First-principles data

Task: estimate the HSE06 on r²SCAN+rVV10 geometries result for wurtzite Al0.67Sc0.33N alloyed with B at 16.7% of the cation sites ((0001)-oriented film at +2% biaxial strain, single Al24Sc16B8N48 special quasirandom structure) (remark: this method missed its lab check).
Answer: computed VBM–CBM gap (counting any defect levels) 3.19 eV

Q: What does HSE06 on r²SCAN+rVV10 geometries give for polar orthorhombic (Pca21) HfO2 with Sn on 6.25% of the cation sites and uncompensated vacancies on 3.12% of the O sites (stress-free, one quasi-random Hf30Sn2O62 cell) (remark: not checked against measurements)?
A: The computed VBM–CBM gap (counting any defect levels) is 3.62 eV.

Task: estimate the hybrid DFT (HSE06) result for Zn-V co-doped wurtzite AlN with 4.17% Zn and 2.08% V on the cation sites (cell and ions relaxed to zero stress, single Al45Zn2VN48 SQS cell) (remark: this method missed its lab check).
Answer: computed VBM–CBM gap (counting any defect levels) 2.80 eV

Task: estimate the HSE06 on r²SCAN+rVV10 geometries result for polar Pca2₁ Hf0.5Zr0.5O2 containing Ba on 3.12% of cation sites together with compensating O-site vacancies on 1.56% of O sites ((111)-oriented film at +1% biaxial strain, single Zr16Hf15BaO63 special quasirandom structure) (remark: not checked against measurements).
Answer: computed VBM–CBM gap (counting any defect levels) 5.39 eV

Task: estimate the HSE06 on r²SCAN+rVV10 geometries result for polar Pca2₁ HfO2 containing Al on 6.25% of cation sites together with compensating O-site vacancies on 1.56% of O sites ((001)-oriented film at +2% biaxial strain, single Hf30Al2O63 special quasirandom structure) (remark: not checked against measurements).
Answer: computed VBM–CBM gap (counting any defect levels) 5.28 eV

Task: estimate the DFT (PBEsol) result for tetragonal (P42/nmc) Hf0.5Zr0.5O2 with Y on 12.5% of the cation sites and compensating vacancies on 3.12% of the O sites (clamped to the polar phase's (111) plane at +2% biaxial strain, in its own lowest orientation, one quasi-random Hf14Zr14Y4O62 cell) (remark: not checked against measurements; the tetragonal cell is distorted, and is tetragonal only on average).
Answer: computed VBM–CBM gap (counting any defect levels) 3.83 eV

Q: What does HSE06 on r²SCAN+rVV10 geometries give for antipolar orthorhombic (Pbca) ZrO2 with Sr on 9.38% of the cation sites and compensating vacancies on 4.69% of the O sites (stress-free, one quasi-random Zr29Sr3O61 cell) (remark: not checked against measurements)?
A: The computed VBM–CBM gap (counting any defect levels) is 5.28 eV.

Task: estimate the rev-vdW-DF2 result for a 4-layer WS2 film with an AbA/BcB/AbA/BaB stacking sequence (atomic planes listed from the bottom, A/B/C for anions and a/b/c for cations) (remark: not checked against measurements).
Answer: computed VBM–CBM gap 1.11 eV

Task: estimate the HSE06 on r²SCAN+rVV10 geometries result for V,N-codoped polar orthorhombic HfO2 (Pca2₁) with V on 6.25% of cation sites and N on 3.12% of anion sites (0 GPa, one Hf30V2O62N2 quasirandom supercell, spatially uniform +P to −P switching, tetragonal pathway).
Answer: computed VBM–CBM gap (at the transition state) 3.46 eV

Task: estimate the DFT (LDA) result for monoclinic (P21/c) ZrO2 with Ga on 6.25% of the cation sites and compensating vacancies on 1.56% of the O sites (clamped to the polar phase's (001) plane at 0% biaxial strain, in its own lowest orientation, one quasi-random Zr30Ga2O63 cell) (remark: not checked against measurements).
Answer: computed VBM–CBM gap (counting any defect levels) 3.57 eV

Task: estimate the HSE06 on r²SCAN+rVV10 geometries result for wurtzite GaN with Sc on 50% of the cation sites, with the dopants filling whole columns along c (stress-free, Ga24Sc24N48 cell) (remark: this method missed its lab check).
Answer: computed VBM–CBM gap (counting any defect levels) 3.98 eV

Q: What does HSE06 on r²SCAN+rVV10 geometries give for Ti-substituted Pca2₁ Hf0.5Zr0.5O2, 6.25% of cation sites (film orientation (111), biaxial strain -2%, one Hf15Zr15Ti2O64 SQS, switching path: uniform, via tetragonal)?
A: The computed VBM–CBM gap (at the transition state) is 4.70 eV.

Q: What does HSE06 on r²SCAN+rVV10 geometries give for polar orthorhombic (Pca2_1) Hf0.5Zr0.5O2, La on 6.25% of cation sites, Ga on 6.25% of cation sites, compensating O vacancies on 3.12% of O sites (σ = 0, one Hf14Zr14La2Ga2O62 SQS supercell, coherent polarization reversal with polar/spacer layer exchange)?
A: The computed VBM–CBM gap (at the transition state) is 5.17 eV.

Task: estimate the HSE06 on r²SCAN+rVV10 geometries result for polar orthorhombic (Pca2_1) ZrO2, Gd on 3.12% of cation sites, Ga on 3.12% of cation sites, compensating O vacancies on 1.56% of O sites (σ = 0, one Zr30GdGaO63 SQS supercell, coherent polarization reversal with polar/spacer layer exchange) (remark: 4f levels left out).
Answer: computed VBM–CBM gap (at the transition state) 5.26 eV

Q: What does HSE06 on r²SCAN+rVV10 geometries give for wurtzite AlN with Er on 50% of the cation sites (stress-free, one quasi-random Al24Er24N48 cell) (remark: this method missed its lab check; 4f levels left out)?
A: The computed VBM–CBM gap (counting any defect levels) is 3.54 eV.

Q: What does HSE06 on r²SCAN+rVV10 geometries give for strontium orthostannate in P42/ncm?
A: The computed VBM–CBM gap is 4.65 eV.
Measurements on Sr2SnO4 (Cmce) find an optical gap of 4.6 eV (roughly, at an unstated temperature, by optical absorption).

Q: What does DFT (PBEsol) give for monoclinic (P21/c) Hf0.5Zr0.5O2 with Ca on 3.12% of the cation sites and compensating vacancies on 1.56% of the O sites (clamped to the polar phase's (001) plane at +3% biaxial strain, in its own lowest orientation, one quasi-random Zr16Hf15CaO63 cell) (remark: not checked against measurements)?
A: The computed VBM–CBM gap (counting any defect levels) is 3.77 eV.

Task: estimate the HSE06 on r²SCAN+rVV10 geometries result for La/Si co-doped Hf0.5Zr0.5O2 (12.5/6.25 cat.%, antipolar o-phase, Pbca) with 3.12% of its O sites vacant for charge balance (cell and ions relaxed to zero stress, single Hf13Zr13La4Si2O62 SQS cell) (remark: not checked against measurements).
Answer: computed VBM–CBM gap (counting any defect levels) 5.37 eV

Q: What does r²SCAN+rVV10 give for Zn-substituted wurtzite Al0.67Sc0.33N, 18.8% on cation sites, with 6.25% of N sites vacant to compensate (cell and ions relaxed to zero stress, single Al23Sc16Zn9N45 SQS cell) (remark: the same calculation in HSE06 missed its lab check)?
A: The computed VBM–CBM gap (counting any defect levels) is 1.39 eV.

Task: estimate the DFT (r2SCAN) result for monoclinic (P21/c) ZrO2 with La on 12.5% of the cation sites and compensating vacancies on 3.12% of the O sites (clamped to the polar phase's (111) plane at +2% biaxial strain, in its own lowest orientation, one quasi-random Zr28La4O62 cell) (remark: not checked against measurements).
Answer: computed VBM–CBM gap (counting any defect levels) 4.09 eV

Task: estimate the HSE06 on r²SCAN+rVV10 geometries result for monoclinic Hf0.5Zr0.5O2, space group P21/c, with Si substituted on 6.25% of the cation sublattice (+2% biaxial strain relative to the polar phase's (111) plane, lowest-energy orientation for this phase, one Hf15Zr15Si2O64 SQS cell) (remark: not checked against measurements).
Answer: computed VBM–CBM gap (counting any defect levels) 5.46 eV

Q: What does optB88-vdW//rev-vdW-DF2 give for copper(II) bromide in C2/m (remark: has imaginary modes; open d shells are described poorly without a U; on a k-mesh that can miss the band edges)?
A: The computed VBM–CBM gap is 0.00 eV.

Task: estimate the DFT (LDA) result for monoclinic Hf0.5Zr0.5O2, space group P21/c, with Ce substituted on 6.25% of the cation sublattice (-1% biaxial strain relative to the polar phase's (001) plane, lowest-energy orientation for this phase, one Hf15Zr15Ce2O64 SQS cell) (remark: not checked against measurements).
Answer: computed VBM–CBM gap (counting any defect levels) 2.38 eV

Task: estimate the HSE06 on r²SCAN+rVV10 geometries result for Zn/Zr co-doped rocksalt AlN with 25% Zn and 25% Zr on the cation sites (cell and ions relaxed to zero stress, single Al24Zn12Zr12N48 SQS cell) (remark: this method missed its lab check).
Answer: computed VBM–CBM gap (counting any defect levels) 2.41 eV

Q: What does HSE06 on r²SCAN+rVV10 geometries give for a 4-layer WSe2 film with an AbA/BcB/AbA/BaB stacking sequence (atomic planes listed from the bottom, A/B/C for anions and a/b/c for cations) (remark: not checked against measurements)?
A: The computed VBM–CBM gap is 1.67 eV.

Task: estimate the DFT (PBEsol) result for Ga-substituted BaTiO3 perovskite (2 Ga replacing Ti, 1 O vacancy, 8-f.u. cell) (space group P4mm, lowest-energy configuration sampled, fully relaxed at zero pressure) (remark: not checked against measurements).
Answer: computed VBM–CBM gap 2.16 eV

Q: What does DFT (r2SCAN) give for wurtzite ZnO with uncompensated vacancies on 2.08% of the O sites (stress-free, Zn48O47 cell) (remark: the same calculation in HSE06 missed its lab check)?
A: The computed VBM–CBM gap (counting any defect levels) is 1.59 eV.

Q: What does HSE06 on r²SCAN+rVV10 geometries give for wurtzite-structure AlN with an overall cation-site In fraction of 16.7% and the dopants filling adjacent cation layers along c in turn (no external stress, supercell composition Al40In8N48) (remark: this method missed its lab check)?
A: The computed VBM–CBM gap (counting any defect levels) is 3.52 eV.

Task: estimate the HSE06 on r²SCAN+rVV10 geometries result for Mg-doped tetragonal (P42/nmc) Hf0.5Zr0.5O2 with Mg on 3.12% of cation sites and compensating vacancies on 1.56% of O sites (-3% biaxial strain relative to the polar phase's (111) plane, lowest-energy orientation for this phase, one Zr16Hf15MgO63 SQS cell) (remark: not checked against measurements; the tetragonal cell is distorted, and is tetragonal only on average).
Answer: computed VBM–CBM gap (counting any defect levels) 5.37 eV

Task: estimate the HSE06 on r²SCAN+rVV10 geometries result for wurtzite GaN alloyed with Y at 16.7% of the cation sites ((0001)-oriented film at -1% biaxial strain, single Ga40Y8N48 special quasirandom structure, lowest unconstrained polarization-switching path found for 48 formula units).
Answer: computed VBM–CBM gap (at the transition state) 3.01 eV

Task: estimate the DFT (r2SCAN) result for Ti-substituted Pca2₁ HfO2, 6.25% of cation sites ((001)-oriented film at 0% biaxial strain, single Hf30Ti2O64 special quasirandom structure) (remark: not checked against measurements).
Answer: computed VBM–CBM gap (counting any defect levels) 3.38 eV

Task: estimate the HSE06 on r²SCAN+rVV10 geometries result for antipolar orthorhombic (Pbca) Hf0.5Zr0.5O2 (clamped to the polar phase's (111) plane at +1% biaxial strain, in its own lowest orientation, one quasi-random Hf16Zr16O64 cell) (remark: not checked against measurements).
Answer: computed VBM–CBM gap 5.58 eV